Calculations on tetragonal SrSbSe2F (P4/nmm, No. 129) ((001) in-plane biaxial strain of -2.4%) with SevenNet-l3i5+D3(BJ) (machine-learned potential) yield an E(ε) − E(0) of 10.58 meV/atom and a mean in-plane stress σ_∥ (positive = tensile) of -3.082 GPa. Calculations on monoclinic Ta3VO10 (Pm, No. 6) with MACE-MPA-0+D3(BJ) (machine-learned potential) yield a lowest ω_opt(Γ) (< 0 if imaginary) of -540.2 cm⁻¹. Calculations on monoclinic ordered Sn0.25Ge0.5Si0.25 (Cm, No. 8) (-3% [100] uniaxial strain) with PBE yield a computed band gap of 0.00 eV. With r2SCAN, we obtain for rhombohedral Ti2SiN (R-3m, No. 166) ((11-20) in-plane biaxial strain of +2.25%) a computed band gap of 0.00 eV. With GFN1-xTB (tight binding), we obtain for tetragonal ordered Ge0.25Si0.75 (P-4m2, No. 115) ((100) in-plane biaxial strain of -1.5%) a cell volume per atom of 22.1 Å^3/atom. With MACE-MPA-0 (machine-learned potential), we obtain for hexagonal MoN (P63/mmc, No. 194) ((0001) in-plane biaxial strain of +1%) an E(ε) − E(0) of 4.777 meV/atom and a mean in-plane stress σ_∥ (positive = tensile) of 7.500 GPa. With PBE+D3(BJ), we obtain for orthorhombic ordered RuBr1.5I1.5 (Amm2, No. 38) ((100) in-plane biaxial strain of +1.2%) a density of electronic states g(E) within roughly 0.2 eV on either side of the Fermi level of 0.773 states/eV per atom, an E(ε) − E(0) of 0.757 meV/atom and a mean in-plane stress σ_∥ (positive = tensile) of 0.371 GPa. Calculations on hexagonal WTaO4 (P-6m2, No. 187) with PBE+D3(BJ) yield a density of electronic states g(E) within roughly 0.2 eV on either side of the Fermi level of 0.494 states/eV per atom. Calculations on LaPbAlNbO6 (F-43m) (-1% biaxial strain in the (111) plane) with r2SCAN yield a density of electronic states g(E) within roughly 0.2 eV on either side of the Fermi level of 0.516 states/eV per atom, an E(ε) − E(0) of 1.439 meV/atom and a mean in-plane stress σ_∥ (positive = tensile) of -2.233 GPa. With AM05, we obtain for Y3CF5 (P-62m) a formation energy from the elements of -2.99 eV atom⁻¹. Calculations on monoclinic ordered SnS1.25Se0.75 (Cm, No. 8) with revPBE (remark: doubtful: it includes the strain energy of another functional's geometry) yield a formation energy from the elements of -0.28 eV atom⁻¹. With PBE+D3(BJ), we obtain for rhombohedral ReMoS2Se2 (R3m, No. 160) a density of electronic states g(E) within roughly 0.2 eV on either side of the Fermi level of 0.517 states/eV per atom. With PBE+D3(BJ), we obtain for hexagonal GaS (+1.5% [1-100] uniaxial strain) (remark: without LO-TO splitting) a highest-frequency Γ mode without LO–TO splitting of 356 cm⁻¹. Experiment gives unstrained GaS (layered hexagonal, P63/mmc) a highest zone-centre phonon of 359 cm⁻¹ (Raman spectroscopy). With PBEsol, we obtain for CuInS2 (R-3m) a computed band gap of 0.00 eV. In the lab, CuInS2 (phase not stated) shows a band gap of 1.45 eV (photocathode material). Calculations on rhombohedral ordered Sn0.5Ge0.5Sb2Te4 (R-3m, No. 166) (+0.8% [11-20] uniaxial strain) with rVV10 yield a computed lowest direct band-gap energy E_dir of 0.175 eV. Calculations on SrAl2TiO6 (R32) with r2SCAN yield a length of lattice vector a of 5.193 angstrom, a unit-cell parameter c of 12.94 angstrom, a crystallographic density D_x of 4.707 g/cm3, an avg. NN distance r_NN of 1.909 angstrom, a shortest Ti–X distance (X in the first shell) of 1.911 angstrom and a first-shell Ti bond distance (max.) of 1.911 angstrom. With PBE, we obtain for orthorhombic InNiBr3 (Pnma, No. 62) a magnetization M of 0.40 μB/atom. Calculations on hexagonal ZrN (P63/mmc, No. 194) (sheared by +2.25% between the [11-20] and [0001] axes) with r2SCAN (remark: doubtful) yield a Fermi velocity averaged over the Fermi surface of 4.703 10⁵ m/s. With r2SCAN, we obtain for rhombohedral CdBe4S3Se2 (R3m, No. 160) a crystallographic density D_x of 3.808 g/cm3, an avg. NN distance r_NN of 2.186 angstrom, a length of lattice vector a of 3.643 angstrom, a unit-cell parameter c of 45.81 angstrom and a Be-site bond length averaged over the 4 nearest neighbours of 2.206 angstrom. Calculations on rhombohedral ordered In0.5Ga1.5O3 (R3, No. 146) (-1.2% [0001] uniaxial strain) with HSE06@PBE yield a computed lowest direct band-gap energy E_dir of 3.616 eV. In the lab, In0.5Ga1.5O3 (alloy, monoclinic beta-Ga2O3 type (dominant), C2/m) shows a band gap of 4.55 eV (film). With HSE06, we obtain for trigonal Ge2SbGaS5 (P3m1, No. 156) a computed band gap of 0.60 eV. With LDA, we obtain for ZrSi2O6 (C222) a cell volume per atom of 16.7 Å^3/atom. Calculations on trigonal ordered Cd0.75Mg0.25Se0.75Te0.25 (P3m1, No. 156) (+1.5% [11-20] uniaxial strain) with PBEsol yield a computed lowest direct band-gap energy E_dir of 0.559 eV. With PBEsol, we obtain for orthorhombic W2MoSi6 (C222, No. 21) ((010) in-plane biaxial strain of +0.5%) a length of lattice vector a of 4.599 angstrom, a b lattice parameter of 7.914 angstrom, a unit-cell parameter c of 6.626 angstrom, a crystallographic density D_x of 8.706 g/cm3, an avg. NN distance r_NN of 2.568 angstrom and a shortest Mo–X distance (X in the first shell) of 2.576 angstrom. With PET-OMAD-S (machine-learned potential), we obtain for Ag2Hg (P6/mmm) a cell volume per atom of 18.1 Å^3/atom. With HSE06@PBE, we obtain for Cd2Ge2N3Cl3 (R3) a computed band gap of 2.13 eV. Calculations on orthorhombic PdNi3 (Pmmm, No. 47) with LDA yield a cell volume per atom of 11.2 Å^3/atom. Calculations on Janus SnSSe (P3m1, No. 156) ((0001) in-plane biaxial strain of +0.75%) with GW (G0W0@LDA) yield a computed band gap of 1.17 eV. Measurements on SnSSe (alloy, P-3m1) find a band gap of 1.59 eV (nanostructure, diffuse reflectance). Calculations on orthorhombic HfGeO4 (Cmmm, No. 65) ((010) in-plane biaxial strain of -1.6%) with PBEsol yield a first-shell Ge bond distance (max.) of 1.941 angstrom and an out-of-plane strain ε_⊥ for the (010) orientation of 0.323 %. With PBE, we obtain for monoclinic Ni3Al4 (C2/m, No. 12) (+1% [001] uniaxial strain) a computed band gap of 0.00 eV. Calculations on Hf3Si3N8 (P-6) with HSE06@PBE yield a computed band gap of 3.54 eV. With PW91, we obtain for tetragonal Fe3Co2Ni (P4/mmm, No. 123) (remark: doubtful: it includes the strain energy of another functional's geometry) a formation energy from the elements of 0.05 eV atom⁻¹.